DFT results

formula; symmetry; case; experimental value; functional; atomic volume [Å³ per atom]
rhombohedral IrCo3GeSi3; No. 146; -; -; r2SCAN meta-GGA; 11.7
orthorhombic cadmium(II) selenide (CdSe); No. 59; -; CdSe (P63mc): volume 28.05 Å³/atom (diffraction); PET-OMat-S (machine-learned potential); 32.8
tetragonal TiV3Ru4; No. 123; -; -; GGA-PBEsol; 13.3
NiAs-type AuSn; -; uniaxial [0001] strain of -0.5%; unstrained AuSn (P63/mmc): volume 22.35 Å³/atom (diffraction); HSE12; 22.8
tetragonal Cs2CaBr2I2; No. 139; -; -; GGA-PBEsol; 42.9
hexagonal Y3ZnNiCuAl3; No. 174; -; -; optB86b-vdW; 19.0
aluminium arsenide (AlAs); -; (111) biaxial strain, ε = -2%; unstrained AlAs (F-43m): volume 22.67 Å³/atom (diffraction); GGA-PBEsol; 22.3
monoclinic Sr2Mg2Zn2Si3Ge; No. 5; -; -; HSE03; 21.2
trigonal SnGe6Si; No. 156; under 1 GPa; -; GFN1-xTB (tight binding); 24.6
PbB2SnO6; R-3; +3% uniaxial strain along [0001]; -; PET-OMAD-S (machine-learned potential); 12.3
tetragonal CuIn3N2S2; No. 115; -; -; r2SCAN+SOC; 18.2
CaRh2GaSi; I4mm; -; -; LAK; 18.0